Simulation summary

Si3Ge7 (space group I-4m2) was studied in DFT-HSE06, where its calculated smallest direct gap equals 0.931 eV.
Within r²SCAN+D3(BJ), LiO2Br (space group P42/ncm) (-1.2% biaxial strain in the (001) plane) is found to have a calculated smallest direct gap of 1.840 eV.
C18H12F4 (space group P-1) (-2% uniaxial strain along [010]) was studied in rVV10, where its calculated smallest direct gap equals 1.456 eV.
Within HSE06@PBE, SiO2 (space group I41/amd) is found to have a calculated smallest direct gap of 8.936 eV. In the lab, SiO2 (P42/mnm) shows an optical gap of 8.75 eV (single crystal, 290 K, optical absorption threshold).
Within HSE06@PBE, YAuO<sub>2</sub> (space group P6<sub>3</sub>/mmc, No. 194) (-1.5% uniaxial strain along [11-20]) is found to have a calculated smallest direct gap of 3.386 eV.
Within DFT-HSE06, C<sub>6</sub>H<sub>8</sub>Cl<sub>2</sub>N<sub>2</sub>Pd (space group P2/c, No. 13) (+1% biaxial strain in the (010) plane) is found to have a calculated smallest direct gap of 2.995 eV.
Within DFT-HSE06, BaTiAs<sub>2</sub>O<sub>8</sub> (space group P-3, No. 147) (+4.5% biaxial strain in the (0001) plane, other dimensions held) is found to have a calculated smallest direct gap of 4.412 eV, a strain energy of 13.71 meV atom⁻¹ and an average in-plane normal stress (+ tensile, − compressive) of 3.472 GPa.
Within mBJ+SOC, Al<sub>2</sub>Te<sub>3</sub> (space group I4<sub>1</sub>md, No. 109) is found to have a calculated smallest direct gap of 2.271 eV. In the lab, Al2Te3 (hexagonal, P63mc) shows a band gap of 2.2 eV.
chalcopyrite ZnSnSb<sub>2</sub> (-2% biaxial strain in the (110) plane) was studied in HSEsol+SOC, where its calculated smallest direct gap equals 0.400 eV, its strain energy equals 8.296 meV atom⁻¹ and its average in-plane normal stress (+ tensile, − compressive) equals -2.194 GPa. When unstrained ZnSnSb2 (chalcopyrite, I-42d) is measured, the band gap is 0.4 eV (298 K).
Within HSE06+D3(BJ), As<sub>4</sub>SeO<sub>7</sub> (space group P-1, No. 2) (on the lattice of P4SeO7) is found to have a calculated smallest direct gap of 2.992 eV.
Within DFT-PBEsol, ScGeNO<sub>2</sub> (space group I2<sub>1</sub>2<sub>1</sub>2<sub>1</sub>, No. 24) (on the lattice of ScHfNO2) is found to have a calculated smallest direct gap of 0.874 eV.
Within rVV10, C<sub>3</sub>H<sub>5</sub>N<sub>3</sub>O<sub>8</sub> (space group Cmc2<sub>1</sub>, No. 36) (at 2 GPa) is found to have a calculated smallest direct gap of 3.433 eV.
Within BLYP, Sr<sub>3</sub>Mg<sub>2</sub>Ag<sub>2</sub>As<sub>4</sub> (space group P-3m1, No. 164) is found to have a calculated smallest direct gap of 0.258 eV.
KSnAs (space group P6<sub>3</sub>mc, No. 186) (-2% biaxial strain in the (10-10) plane) was studied in DFT-PBEsol, where its calculated smallest direct gap equals 0.461 eV.
BaAl<sub>2</sub>Ga<sub>2</sub>O<sub>7</sub> (space group P6<sub>3</sub>/m, No. 176) (at 1.5 GPa) was studied in RS-DDH, where its calculated smallest direct gap equals 7.130 eV.
BaSe<sub>2</sub>Mo<sub>2</sub>O<sub>11</sub> (space group Cmc2<sub>1</sub>, No. 36) (+0.75% biaxial strain in the (010) plane) was studied in DFT-r2SCAN, where its calculated smallest direct gap equals 2.806 eV.
Within DFT-HSE06, Al<sub>2</sub>B<sub>4</sub>PAs<sub>5</sub> (space group Cm, No. 8) is found to have a calculated smallest direct gap of 1.389 eV.
HfS<sub>2</sub>Br<sub>2</sub> (space group C2/m, No. 12) (+4.5% biaxial strain in the (001) plane) was studied in PBE0, where its calculated smallest direct gap equals 3.279 eV.
Within MS0, BaSP<sub>2</sub>O<sub>8</sub> (space group C2/m, No. 12) is found to have a calculated smallest direct gap of 2.947 eV.
Within GLLB-SC, Pb<sub>2</sub>ZnWO<sub>6</sub> (space group I4/m, No. 87) is found to have a calculated smallest direct gap of 4.215 eV.
Within GW (G₀W₀@r²SCAN), SnO<sub>2</sub> (space group Fd-3m, No. 227) is found to have a calculated smallest direct gap of 4.022 eV. Measurements on SnO2 (rutile, P42/mnm) find a band gap of 3.5 eV.
C<sub>6</sub>HI<sub>2</sub>N<sub>3</sub>O<sub>6</sub> (space group C2, No. 5) was studied in PBE0, where its calculated smallest direct gap equals 3.827 eV.
Within DFT-HSE06, SnGe11Si2 (space group R3m) is found to have a calculated smallest direct gap of 0.430 eV.
Sr3TiGeO7 (space group I4mm) (on the lattice of Sr3TiSnO7) was studied in DFT (LDA), where its calculated smallest direct gap equals 2.104 eV.
O1-NiO<sub>2</sub> (space group P-3m1, No. 164) was studied in DD-r²SCANH, where its calculated smallest direct gap equals 2.538 eV.
C<sub>18</sub>H<sub>14</sub>O<sub>2</sub>Se<sub>2</sub> (space group P-1, No. 2) (+1.5% biaxial strain in the (010) plane) was studied in DFT (LDA), where its calculated smallest direct gap equals 1.016 eV.
CsCl-type MgO (at 12 GPa) was studied in LMBJ, where its calculated smallest direct gap equals 6.600 eV. Experiment gives MgO (rocksalt, Fm-3m) at ambient pressure a band gap of 7.5 eV (direct).
Bi<sub>2</sub>TeO<sub>6</sub> (space group Cmce, No. 64) was studied in revM11, where its calculated smallest direct gap equals 7.722 eV and its median of the energy distribution of optical transitions equals 13.47 eV.
Within DFT (LDA), SnHg<sub>4</sub>SeTe<sub>4</sub> (space group Imm2, No. 44) (remark: doubtful: the gap is so narrow that the bands may be crossed or inverted) is found to have a calculated smallest direct gap of 0.554 eV.
Within SCAN, ZnCd<sub>2</sub>Sn<sub>3</sub>O<sub>6</sub> (space group P4mm, No. 99) (at 6 GPa) is found to have a calculated smallest direct gap of 0.662 eV.
BiNS<sub>2</sub>Cl<sub>6</sub> (space group Immm, No. 71) was studied in GW (G₀W₀@HSE06), where its calculated smallest direct gap equals 3.042 eV.
Rb<sub>2</sub>CdTiO<sub>4</sub> (space group I-4, No. 82) was studied in vdW-DF3-opt2, where its calculated smallest direct gap equals 3.195 eV.